Within CAM-B3LYP, chalcopyrite MgSiAs2 [#122] is found to have a calculated band gap of 4.47 eV. In experiments on it, the band gap is 1.83 eV. Na3GaI4 [#139] (ε_[110] = +1.5%, uniaxial) was studied in HSE06, where its mean transverse strain equals -0.445 %. C12H4I4Se2S4 [#2] (at p = 4 GPa) was studied in rVV10, where its volume equals 15.5 Å³/atom. Cs4CrSiBr12 [#166] was studied in MACE-MPA-0 (machine-learned potential), where its formation energy equals -1.38 eV/atom. Within PBEsol, TiWPd2Si2 [#11] (lattice fixed to that of TiWNi2Si2) is found to have a reflectance at 589 nm of 54.31 %, a refractive index at 589 nm of 3.746, an extinction coefficient at 589 nm of 3.204, a refractive index at 193 nm of 2.141 and an extinction coefficient at 193 nm of 2.140. Within r2SCAN, SrPdCoAl5 [#44] is found to have a bulk modulus of 78 GPa. In3AlSb2As2 [#156] was studied in PBEsol, where its elastic constant C44 equals 19.55 GPa, its Poisson's ratio (Hill average) equals 0.300, its Vickers hardness (empirical estimate) equals 3.542 GPa, its longitudinal speed of sound in a polycrystal equals 3.938 km/s, its transverse speed of sound in a polycrystal equals 2.104 km/s and its elastic Debye temperature equals 225.3 K. cubic WO3 was studied in PBEsol, where its volume equals 13.7 Å³/atom. When WO3 (P21/c) is measured, the volume is 13.24 Å³/atom (diffraction).